According to HSE06, Fe1 Pd2 Zr1 (space group No. 139) has a density of states within about 0.2 eV of the Fermi level of 0.433 states/eV per atom, a spin polarisation near the Fermi level of -22.75 %, a shear modulus (Hill average) of 58.20 GPa, a Young's modulus (Hill average) of 154.6 GPa, an elastic constant C11 of 184.6 GPa and an elastic constant C12 of 121.0 GPa.
At the r²SCAN level, Mo1 Ni8 V1 (space group No. 47) shows a density of states within about 0.2 eV of the Fermi level of 1.412 states/eV per atom.
At the r²SCAN level, BaFe3O4 (space group Cmmm) shows a density of states within about 0.2 eV of the Fermi level of 0.380 states/eV per atom, a spin polarisation near the Fermi level of -26.36 % and a largest spin moment on one atom of 3.279 μB.
According to SCAN+rVV10, Ru1 Ta6 Zr1 (space group No. 139) (on the lattice of Ta6VRu) has a density of states within about 0.2 eV of the Fermi level of 0.879 states/eV per atom.
According to BEEF-vdW, Al1 Ba2 Ni2 (space group No. 71) (on the lattice of Ca2Ni2Al) has a density of states within about 0.2 eV of the Fermi level of 0.732 states/eV per atom.
According to PBEsol, Ni1 Pt2 (space group No. 65) has a density of states within about 0.2 eV of the Fermi level of 1.696 states/eV per atom, a spin polarisation near the Fermi level of -34.95 % and a largest spin moment on one atom of 0.592 μB.
According to WC, aluminum diboride (space group No. 191) has a density of states within about 0.2 eV of the Fermi level of 0.125 states/eV per atom.
At the PBEsol+SOC level, UGe2 (space group Cmmm) shows a density of states within about 0.2 eV of the Fermi level of 1.757 states/eV per atom, a largest spin moment on one atom of 1.273 μB and a largest orbital moment on one atom, in size of 1.436 μB. Experiment gives UGe2 (Cmmm) an ordered moment of 1.4 μB (orthorhombic, for U, quoted from earlier experiment).
At the PBEsol level, Ca2Pd3O5 (space group Cmmm) (at 15 GPa) (remark: doubtful) shows a density of states within about 0.2 eV of the Fermi level of 0.492 states/eV per atom.
At the TM level, Ni3Sn (space group P63/mmc) shows a density of states within about 0.2 eV of the Fermi level of 0.602 states/eV per atom.
According to PBEsol, TiCo3Pt5 (space group Imm2) has a density of states within about 0.2 eV of the Fermi level of 1.136 states/eV per atom, a spin polarisation near the Fermi level of -46.91 % and a largest spin moment on one atom of 1.579 μB.
At the TPSS level, Al5 Ir2 Ta1 (space group No. 139) shows a density of states within about 0.2 eV of the Fermi level of 0.150 states/eV per atom.
At the SOGGA11 level, Pu2O3 (space group P-3m1) (remark: doubtful) shows a density of states within about 0.2 eV of the Fermi level of 1.831 states/eV per atom and a spin polarisation near the Fermi level of 100 %.
According to LDA, Ga4 Ir3 Ni1 (space group No. 229) has a density of states within about 0.2 eV of the Fermi level of 0.572 states/eV per atom.
At the optB88-vdW level, Al2 Nb2 Ta1 W3 (space group No. 5) (on the lattice of TaMo2W3Al2) shows a density of states within about 0.2 eV of the Fermi level of 0.957 states/eV per atom.
According to r²SCAN+SOC, Al1 Hg7 (space group No. 225) has a density of states within about 0.2 eV of the Fermi level of 0.294 states/eV per atom.
At the r²SCAN level, Hf1 Rh5 (space group No. 65) (at 2 GPa) shows a density of states within about 0.2 eV of the Fermi level of 1.050 states/eV per atom.
According to PBEsol, Au2 Ba1 P2 (space group No. 139) (on the lattice of BaCu2P2) has a density of states within about 0.2 eV of the Fermi level of 0.417 states/eV per atom.
According to PBEsol, Cu2 Ni1 Sn4 (space group No. 12) has a density of states within about 0.2 eV of the Fermi level of 0.351 states/eV per atom, a shear modulus (Hill average) of 40.10 GPa, a Young's modulus (Hill average) of 105.3 GPa, a Poisson's ratio (Hill average) of 0.313, a longitudinal speed of sound in a polycrystal of 4.178 km/s and a transverse speed of sound in a polycrystal of 2.180 km/s.
According to PBEsol, Pt1 Si4 (space group No. 68) has a density of states within about 0.2 eV of the Fermi level of 0.109 states/eV per atom.
According to PBEsol, Sc2Pd2Pb (space group P4/mbm) (+3% biaxial strain in the (110) plane) has a density of states within about 0.2 eV of the Fermi level of 0.588 states/eV per atom and a mean in-plane stress, positive in tension of 3.977 GPa.
According to MS-PBEl, Cr3 N2 (space group No. 167) has a density of states within about 0.2 eV of the Fermi level of 0.922 states/eV per atom.
At the r²SCAN level, NaSrSnBiO6 (space group F-43m) (remark: doubtful) shows a density of states within about 0.2 eV of the Fermi level of 0.181 states/eV per atom.
According to PBEsol+SOC, Ca2 P1 Rh3 (space group No. 166) has a density of states within about 0.2 eV of the Fermi level of 0.517 states/eV per atom.